According to GGA-PBEsol, C40 NbSi₂ has an E_form of -0.66 eV per atom. Measurements on it find a formation enthalpy of -32.1 kcal/mol (298 K).

At the PBEsol on HSE06 bands + spin-orbit coupling level, zinc-blende BeS in F-43m (-1.5% biaxial strain in the (001) plane) shows a directionally averaged electron mobility at 300 K of 624.2 cm2/V·s, a mean electron mobility in the plane of strain at 300 K of 539.0 cm2/V·s, a 300 K electron mobility, perpendicular to the plane of strain of 794.5 cm2/V·s, a direction-averaged hole drift mobility at 300 K of 202.6 cm2/V·s, an average hole drift mobility in the plane of strain at 300 K of 199.5 cm2/V·s and a p-type carrier mobility at 300 K, perpendicular to the plane of applied strain of 208.8 cm2/V·s.

At the HISS level, Ba₃SSe₂ in No. 71 shows an average volume per atom of 35.1 A^3/atom.

According to GGA-PBEsol, Ti₄PAsBiSb in No. 10 ((001) in-plane biaxial strain of -3%) has a wavenumber of the lowest-lying optical phonon at the Brillouin zone centre (negative if imaginary) of 61.85 cm⁻¹.

According to r²SCAN0, wurtzite BeO in No. 186 (remark: doubtful: it includes the strain energy of another functional's geometry) has an energy relative to zinc blende of -8.24 meV/atom.

According to optB88-vdW, SrAlGaS4 in I222 (remark: doubtful) has an electron effective mass of 0.49 m0.

At the HSE level, c-HfO₂ shows a calculated smallest direct gap of 5.394 eV. Measurements on HfO2 (monoclinic, P21/c) find a smallest direct gap of 5.61 eV (powder, 300 K, diffuse reflectance).

According to HSE, HfZr₂Ti₃Nb₃Ga₃ in No. 35 has an average volume per atom of 18.1 A^3/atom.

At the AM05 level, Ru3CoNi2 in Pmmm (remark: doubtful: it includes the strain energy of another functional's geometry) shows an E_form of 0.17 eV per atom.

According to GGA-PBEsol, CsLaIn₂I₆ in No. 146 (under biaxial strain of +1.6% in the (0001) plane, other dimensions fixed) has a wavenumber of the lowest-lying optical phonon at the Brillouin zone centre (negative if imaginary) of 20.88 cm⁻¹, an ε_∞ (isotropic average) of 4.499 and a n_avg (long-wavelength limit, mean over directions) of 2.121.

At the HSE level, InAl4N3As2 in I-4m2 shows an elastic stiffness coefficient c33 of 155.9 GPa, an elastic stiffness coefficient c44 of 54.20 GPa, a VRH Poisson's ratio of 0.304, an empirical Vickers hardness estimate of 8.777 GPa, an isotropic aggregate V_P of 6.717 km/s and an aggregate shear-wave velocity V_S of 3.566 km/s.

At the HSE12 level, SnSe in No. 186 shows a calculated smallest direct gap of 0.407 eV. Experimentally, SnSe (orthorhombic layered Pmcn, Pnma) has a smallest direct gap of 1.05 eV (300 K, polarised white-light reflection/transmission).

According to r²SCAN, BaCo₂SbAs in No. 107 (remark: doubtful: the cells may be in different spin or electronic states, so their differences needn't come from the stated change) has an E_form of -0.48 eV per atom.

According to r²SCAN, In₅PAs₄ in No. 119 ((001) in-plane biaxial strain of +2.4%) has a perpendicular strain ε_⊥ along the (001) normal of -2.668 %.

At the SCAN level, AuSn in No. 166 shows a density of states N(E) averaged over approximately E_F ± 0.2 eV of 0.414 states/eV per atom and an avg. Fermi velocity v_F of 13.99 10⁵ m/s.

At the HSE level, BaSrAu₄Ag₂Zn₄ in No. 12 (at 1.5 GPa) shows a density of states N(E) averaged over approximately E_F ± 0.4 eV of 0.306 states/eV per atom.

According to r²SCAN, CuAlSnSe4 in I-4 has an E_form of -0.61 eV per atom.

At the r²SCAN level, CdNb2O6 in C2/m (remark: doubtful) shows an electron effective mass of 1.47 m0.

According to PET-MAD-S 1.6 (machine-learned potential), In₂B₂P₃Sb in No. 160 (remark: without LO-TO splitting) has a highest-frequency Γ mode without LO–TO splitting of 739 cm⁻¹.

According to PET-OMAD-S (machine-learned potential), In₃P₂Sb in No. 156 has an E_form of -0.11 eV per atom.

According to HSE06+BSE, Ag₂ScF₅ in No. 71 (at 6 GPa) has a binding energy E_b of the lowest-energy direct exciton of 1.274 eV.

At the HSE level, GaGeIO₆ in No. 149 shows a calculated smallest direct gap of 2.490 eV.

At the TM level, Au7Si in Fm-3m shows an E_form of 0.07 eV per atom.

According to WC, TiZn₅Sb in No. 123 has a density of states N(E) averaged over approximately E_F ± 0.2 eV of 0.546 states/eV per atom.